Computed values

compound	space group	case	measured	method	remark	result
Nb2S	P4/nmm	-	-	GFN1-xTB (tight binding)	without LO-TO splitting	ω_max(Γ) 242 1/cm
stannite-type Cu2CdGeTe4	-	-	-	rSCAN	doubtful: the gap is so narrow that the bands may be crossed or inverted	calculated minimum vertical band gap 0.145 eV
NiAs-type scandium monotelluride	-	-1% biaxial strain in the (11-20) plane	-	TPSS	-	mean density of states in a window of roughly ±0.2 eV centred on EF 0.805 states/eV per atom
ZnRhF6 (zinc rhodium fluoride)	No. 148	+2.4% biaxial strain in the (0001) plane, other dimensions held	-	DFT (PBEsol)	-	mean density of states in a window of roughly ±0.2 eV centred on EF 0.858 states/eV per atom; spin polarization near EF -95.81 %; largest local magnetic moment (spin contribution) 0.576 μB; strain energy per atom 2.613 meV/atom; ⟨σ∥⟩ (tension positive) 1.282 GPa
Sr2SnO2SeS	No. 8	-	-	r2SCAN meta-GGA	-	mean S–neighbor distance (2 nearest neighbors) 2.662 Å; mean Se–neighbor distance (2 nearest neighbors) 2.783 Å
Mg2PbSnSe4 (magnesium lead tin selenide)	No. 10	-	-	PET-MAD-S 1.6 (machine-learned potential)	-	compression modulus 55 GPa
Cd3Hg3Se2TeS3	No. 8	-	-	DFT (PBEsol)	-	polycrystalline shear modulus in the Voigt-Reuss-Hill approximation 14.80 GPa; VRH-averaged elastic modulus E 40.59 GPa; maximum phonon frequency at Γ (simulation cell) 267.8 1/cm; energy relative to the composition-weighted average of Cd3Hg3Se2Te4 and Cd3Hg3Se2S4 in their Cm forms 15.81 meV/atom; Poisson's ratio (Voigt–Reuss–Hill average) 0.371; isotropic aggregate VP 3.304 km/s
AgMg2GaO4	I-42m	+3.38% shear strain between [001] and [100]	-	HSE06 hybrid DFT	without LO-TO splitting	ω_max(Γ) 657 1/cm
Hf2SnVO8 (hafnium tin vanadium oxide)	No. 35	-	-	WC	doubtful: it includes the strain energy of another functional's geometry	formation energy from the elements -2.8 eV atom⁻¹
RbLiCdS2	P3m1	-	-	DFT (PBEsol)	-	Debye characteristic temperature from elastic data 267.1 K
Sc2CuAl intermetallic	No. 38	-	-	HSE06 hybrid DFT	-	volume 19 Å^3/atom
CdSiP2	I-42d	at 1 GPa	CdSiP2 (I-42d) at ambient pressure: thermal conductivity 13.6 W/(m K) (295 K); CdSiP2 (chalcopyrite, I-42d) at ambient pressure: thermal conductivity 13.6 W/(m K) (single crystal)	DFT (PBEsol)	-	lowest Γ-point phonon frequency excluding acoustic modes (imaginary reported as negative) 61.55 1/cm; average κL at 300 K 11.95 W/m·K; phonon thermal conductivity perpendicular to the c-axis at 300 K 12.41 W/m·K; phonon thermal conductivity along the c-axis at 300 K 11.03 W/m·K; average lattice thermal conductivity of the isotopically pure crystal at 300 K 12.31 W/m·K
YTiN2 (yttrium titanium nitride)	No. 166	-	-	DFT (PBEsol)	-	volume 11 Å^3/atom
FeIr3 intermetallic	No. 123	+3.6% biaxial strain in the (110) plane, other dimensions held	-	AM05	-	net magnetic moment μ 0.0 Bohr magnetons per atom
Ga2InAsSb2	No. 44	-	-	DFT (PBEsol)	-	compression modulus 52 GPa
SrAu2GaSn intermetallic	No. 44	-	-	HSE03	without LO-TO splitting	ω_max(Γ) 206 1/cm
BaMgPH	No. 156	-	-	DFT (PBEsol)	-	volume 20 Å^3/atom
NbTiMo2 intermetallic	No. 44	on the lattice of NbWMo2	-	HSE06 hybrid DFT	-	mean density of states in a window of roughly ±0.2 eV centred on EF 0.681 states/eV per atom; mean Fermi speed 4.844 10⁵ m/s
FeO4 (iron oxide)	No. 121	at 6 GPa	-	rVV10	without LO-TO splitting	ω_max(Γ) 946 1/cm
In4PAsSb2	No. 111	-	-	DFT-LDA	doubtful: it includes the strain energy of another functional's geometry	formation energy from the elements -0.1 eV atom⁻¹
CaCo2O6 (calcium cobalt oxide)	No. 162	+0.75% uniaxial strain along [11-20]	-	DFT (PBEsol)	-	volume 11 Å^3/atom
Ca2IrRhN2 (calcium iridium rhodium nitride)	No. 47	-	-	PET-MAD-S 1.6 (machine-learned potential)	-	volume 16 Å^3/atom
PbB2HfS6	No. 148	-	-	DFT (PBEsol)	-	formation energy from the elements -0.7 eV atom⁻¹
K2CdSiS3Te	No. 8	-	-	DFT-LDA	doubtful	hole effective mass mh* harmonically averaged over directions 1.035 m0
Ru2RhAl3 intermetallic	No. 65	-	-	HSE06 hybrid DFT	-	calculated VBM–CBM gap 0.0 eV
V6SnGe (vanadium tin germanide)	No. 200	-	-	DFT (PBEsol)	-	volume 14 Å^3/atom
Hf3CN2	No. 71	on the lattice of Ti3CN2	-	DFT (PBEsol)	-	λe-ph 0.405; mean free path of electrons at 300 K 14.37 nm
CsLiMnTe2 (cesium lithium manganese telluride)	No. 119	+1.6% biaxial strain in the (001) plane	-	PBEsol+U	not the ground state	net magnetic moment μ 1.0 Bohr magnetons per atom
BeTe	F-43m	-	-	DFT-LDA	-	Poisson's ratio (Voigt–Reuss–Hill average) 0.225; isotropic aggregate VP 4.817 km/s; transverse sound velocity vt of the polycrystalline aggregate 2.869 km/s; Debye characteristic temperature from elastic data 340.4 K
ZrPd2Mg intermetallic	No. 225	-	-	revTPSS	-	mean density of states in a window of roughly ±0.2 eV centred on EF 0.639 states/eV per atom
Ge3STe5	P3m1	-	-	r2SCAN+rVV10	without LO-TO splitting	ω_max(Γ) 192 1/cm
half-Heusler LuNiSb	No. 216	-	volume 20.04 Å³/atom (diffraction)	r2SCAN meta-GGA	-	volume 20 Å^3/atom